Computed values

compound	symmetry	method	result	experimental value
aragonite CaCO3	Pnma	RPBE	V/N 12.4 Å³ per atom	volume 11.35 Å³/atom (diffraction)
cubic titanium bromide (TiBr4)	Pa-3	PET-OMat (a learned potential that was trained on PBE), at its own relaxed structure and not DFT's	formation energy -1.24 eV atom⁻¹	formation enthalpy -616.5 kJ/mol (powder, 298.15 K, calorimetry of the direct reaction of titanium with bromine)
orthorhombic YNiAl2 intermetallic	Cmcm	MACE-MPA-0 (a learned potential that was trained on PBE), at its own relaxed structure and not DFT's	V/N 17.8 Å³ per atom	-
KNbO3	Pm-3m	MS2	second-order elastic constant C33 421 GPa; second-order elastic constant C44 98.4 GPa; second-order elastic constant C66 98.4 GPa	C44 90 GPa (cubic perovskite)
wurtzite-stannite Cu2CdGeS4	Pmn21	vdW-DF2	length of lattice vector a 8.003 angstrom; cell length b 6.830 angstrom; unit cell dimension c 6.559 angstrom	a = 7.692, b = 6.555, c = 6.299 Å (diffraction, on the paper's own axes)
monoclinic Cs2SnP2Se6	P21/c	DFT-r2SCAN	formation energy -0.72 eV atom⁻¹	-
monoclinic HfO2	P21/c	B3LYP	length of lattice vector a 5.175 angstrom; cell length b 5.196 angstrom; unit cell dimension c 5.366 angstrom; angle between the a and c axes 99.54 deg	a = 5.117, b = 5.175, c = 5.291 Å (on the paper's own axes)
rocksalt AgBr	-	r²SCAN, Reuss's bound at 300 K	bulk modulus B 40 GPa	bulk modulus 40.5 GPa (rock salt, single crystal, 300 K, adiabatic, from single-crystal elastic constants, ultrasonic pulse)